Computed values

According to r2SCAN meta-GGA, CoCuAl (F-43m) has a volume per atom of 14.2 A^3/atom. According to DFT (PBEsol), Bi2Ga2AlN5 (I-4m2) has a volume per atom of 14.3 A^3/atom. At the CHGNet 0.3.0 (machine-learned potential) level, CsCl-type TiRu shows a volume per atom of 14.7 A^3/atom. Experimentally, it has a volume of 14.42 Å³/atom (diffraction). At the PBEsol+U level, cubic disodium molybdate (+1% uniaxial strain along [001]) shows a volume per atom of 13.4 A^3/atom. In experiments on unstrained Na2MoO4 (Fd-3m), the volume is 13.50 Å³/atom (298 K, diffraction). According to DFT (PBE), bcc molybdenum (at 2 GPa) has a volume per atom of 15.6 A^3/atom. When Mo (Im-3m) at ambient pressure is measured, the volume is 15.59 Å³/atom (diffraction). At the DFT (PBEsol) level, Pd2InAs (Pmn2_1) shows a volume per atom of 17.4 A^3/atom. At the MACE-MPA-0 (machine-learned potential) level, BaCdAsF (P4/nmm) (+2% uniaxial strain along [001]) shows a volume per atom of 24.9 A^3/atom. According to PET-OMat-S (machine-learned potential), KNaLi2Se2 (P4mm) (-1% biaxial strain in the (001) plane) has a volume per atom of 22.9 A^3/atom. At the rVV10 level, Pt2Al3 (P-3m1) (at 16 GPa) shows a volume per atom of 15.2 A^3/atom. At the DFT (PBE) level, Sn5S2SeTe2 (I4mm) (at 3 GPa) shows a volume per atom of 27.7 A^3/atom. At the DFT (PBE) level, WGe2 (I4/mmm) (+1% biaxial strain in the (100) plane) shows a volume per atom of 15.6 A^3/atom. According to DFT (PBEsol), wurtzite GaAs (P63mc) has a volume per atom of 22.7 A^3/atom. When GaAs (F-43m) is measured, the volume is 22.59 Å³/atom (diffraction). According to PET-OMat-S (machine-learned potential), BaScIr6Si4 (P6/mmm) (at 6 GPa) has a volume per atom of 16.4 A^3/atom. At the PBE+D3(BJ) level, ZrPtSe4 (P2/m) shows a volume per atom of 22.2 A^3/atom. At the SevenNet-0 (machine-learned potential) level, IrCo5 (C2/m) (+1.5% uniaxial strain along [100]) shows a volume per atom of 11.5 A^3/atom. According to PET-MAD-S 1.6 (machine-learned potential), Zr3Al3C5 (P63/mmc) (+2% biaxial strain in the (0001) plane) has a volume per atom of 12.6 A^3/atom. At the DFT-LDA level, indium(II) telluride (I4/mcm) shows a volume per atom of 29.8 A^3/atom. As measured, InTe (Fm-3m) has a volume of 29.22 Å³/atom (diffraction). At the PET-OMAD-S (machine-learned potential) level, CdZnS2 (P-4m2) (at 3 GPa) shows a volume per atom of 21.0 A^3/atom. At the DFT (PBE) level, Cs2NiAs2 (Cmcm) shows a volume per atom of 33.2 A^3/atom. According to MACE-MPA-0 (machine-learned potential), Ti3Nb3Al2C4 (P-3m1) has a volume per atom of 13.1 A^3/atom. At the PET-OMat-S (machine-learned potential) level, YSc6InN8 (C2/m) shows a volume per atom of 12.1 A^3/atom. At the PET-OMAD-S (machine-learned potential) level, MgCdF4 (Cmmm) (-1.5% biaxial strain in the (010) plane) shows a volume per atom of 12.8 A^3/atom. At the PET-MAD-S 1.6 (machine-learned potential) level, Cs2AuAsI6 (Fm-3m) shows a volume per atom of 39.8 A^3/atom. At the DFT-LDA level, ZrMoTe8 (P422) shows a volume per atom of 28.8 A^3/atom.